Within HSE, YPd4Cu2Si [R-3m] (+0.75% biaxial strain in the (0001) plane) is found to have a computed E_gap of 0.00 eV.

K2Na4I5Cl [C2/m, monoclinic] was studied in GGA-PBEsol, where its me* equals 0.30 mₑ.

C2H5N3S3 [Cc, monoclinic] was studied in DD-PBE0, where its computed direct band gap equals 3.548 eV.

VLuNO [P4/mmm, tetragonal] was studied in PET-OMat-S (machine-learned potential), where its Voigt–Reuss–Hill shear modulus equals 113.2 GPa, its aggregate Young's modulus Y (VRH) equals 273.9 GPa, its polycrystalline Poisson's ratio ν (Hill average) equals 0.210, its longitudinal wave velocity of the polycrystalline aggregate equals 5.934 km/s, its polycrystalline transverse sound velocity equals 3.597 km/s and its θD^el equals 515.0 K.

Within GAM, WTaSe5 [C2/c, monoclinic] is found to have a V/N of 25.9 A^3/atom.

Ga4NSb3 [P3m1, trigonal] was studied in PBEsol+D3(BJ), where its average DOS within approximately ±0.2 eV of the Fermi level equals 0.195 states/eV per atom.

LuSbO4 [I41/amd, tetragonal] was studied in HSE, where its ΔEf equals -2.29 eV atom⁻¹.

Within WC, CuHfZr [P4/mmm, tetragonal] is found to have an average DOS within approximately ±0.2 eV of the Fermi level of 0.566 states/eV per atom.

Within HSE, MoZr2Ge6 [C222, orthorhombic] is found to have a V/N of 16.8 A^3/atom.

Mg6Si2NF [Fm-3m, cubic] was studied in GGA-PBEsol, where its ΔEf equals -0.67 eV atom⁻¹.

Within LDA, Ag2Zn3Ga3 [R32] is found to have a V/N of 15.2 A^3/atom.

TlNiSe [C2/m, monoclinic] was studied in GGA-PBEsol, where its ΔEf equals -0.20 eV atom⁻¹.

SnCs2BrCl3I2 [Cm, monoclinic] was studied in GGA-PBEsol, where its total energy with respect to the Fmm2-ordered phase equals 2.806 meV atom⁻¹.

beta-tin selenide was studied in r2SCAN+rVV10, where its V/N equals 26.4 A^3/atom. As measured, SnSe (Fm-3m) has a volume of 27.27 Å³/atom (diffraction).

Within MACE-MPA-0 (machine-learned potential), AlKSe2 [I4/mcm, tetragonal] (biaxially strained by +2.4% in the (001) plane) is found to have a strain energy of 4.561 meV atom⁻¹ and an average in-plane stress (tensile positive) of 1.045 GPa.

Sn2Pd2Nd [I4/mmm, tetragonal] ([100] axis strained uniaxially by -3%) was studied in r²SCAN (remark: doubtful: the cells may be in different spin or electronic states, so their differences needn't come from the stated change), where its net magnetic moment μ equals 0.73 μB per atom.

Within GGA-PBEsol, SrBa2S3 [P-3m1, trigonal] is found to have a V/N of 30.0 A^3/atom.

Zr3PtPdNiCd3 [P-62m] was studied in r²SCAN, where its density equals 9.653 g/cc, its average nearest-neighbor distance ⟨dNN⟩ equals 2.725 Å, its a-axis length equals 7.465 Å, its c-axis length equals 6.924 Å and its mean bond length between the Cd site and its 12 nearest neighbours equals 3.017 Å.

Within r²SCAN, Mg3Zn3Se2Te4 [Cm, monoclinic] (remark: doubtful: it includes the strain energy of another functional's geometry) is found to have a ΔEf of -0.87 eV atom⁻¹.

Within LDA, HfCs2F4I2 [I4/mmm, tetragonal] (remark: without LO-TO splitting) is found to have a maximum zone-center phonon frequency (no LO-TO splitting) of 620 cm-1.

Within MACE-MPA-0 (machine-learned potential), Bi2WO6 (bismuth tungstate) [Aea2, orthorhombic] (biaxially strained by +2% in the (100) plane) is found to have a V/N of 15.0 A^3/atom. Experimentally, unstrained Bi2WO6 (Pca21) has a volume of 13.55 Å³/atom (diffraction).

AsNiO3 [Pnma, orthorhombic] was studied in HSE (remark: not the ground state), where its computed E_gap equals 0.00 eV.

AgAlSiO4 [I-4] was studied in MACE-MPA-0 (machine-learned potential) (remark: without LO-TO splitting), where its maximum zone-center phonon frequency (no LO-TO splitting) equals 1037 cm-1.

ordered Rb1.5K0.5HgPb [Pm, monoclinic] was studied in GGA-PBEsol, where its density equals 5.691 g/cc, its average nearest-neighbor distance ⟨dNN⟩ equals 3.325 Å, its a-axis length equals 6.956 Å, its lattice constant b equals 6.834 Å, its c-axis length equals 7.109 Å and its lattice parameter β (conventional cell) equals 106.4 degrees.

ordered Sn0.5Si0.5C [R3m, rhombohedral] was studied in r2SCAN+rVV10, where its min. optical phonon freq. at Γ (imag. as negative) equals 120.7 cm-1.

Within r²SCAN, ordered In1.5Al0.5NAs [Pm, monoclinic] is found to have a density of 5.139 g/cc, an average nearest-neighbor distance ⟨dNN⟩ of 2.174 Å, an a-axis length of 6.317 Å, a lattice constant b of 3.781 Å, a c-axis length of 7.529 Å and a lattice parameter β (conventional cell) of 99.21 degrees.

CrB-type vanadium monoboride ([100] axis strained uniaxially by -0.75%) was studied in SevenNet-0 (machine-learned potential), where its strain energy equals 0.348 meV atom⁻¹ and its uniaxial stress (tension positive) equals -1.583 GPa.

Ba3Ti2O7 [Imm2] (-3% biaxial strain in the (010) plane, other dimensions held) was studied in HSE, where its computed direct band gap equals 3.493 eV.

orthorhombic SnAg3 was studied in r²SCAN, where its ΔEf equals 0.01 eV atom⁻¹. Experimentally, it has a formation enthalpy of -16.7 kJ/mol (ε, 298 K, nominal composition Ag0.744Sn0.256, tin solution calorimetry).

RbCs2SbF6 [Fm-3m, cubic] was studied in GGA-PBEsol, where its threshold energy for strong absorption (10 per micrometer) equals 4.005 eV, its reflectivity at 589 nm equals 6.900 %, its real part of the complex refractive index at 589 nm equals 1.712, its optical constant k at λ = 589 nm equals 0.000, its real part of the complex refractive index at 193 nm equals 1.748 and its optical constant k at λ = 193 nm equals 0.019.

Y5LaAs6 [C2/m, monoclinic] was studied in GGA-PBEsol, where its V/N equals 24.6 A^3/atom.

Within AM05, ZnPt2Fe [Pmmm, orthorhombic] (spin spiral, turn angle 120°) is found to have a computed E_gap of 0.00 eV.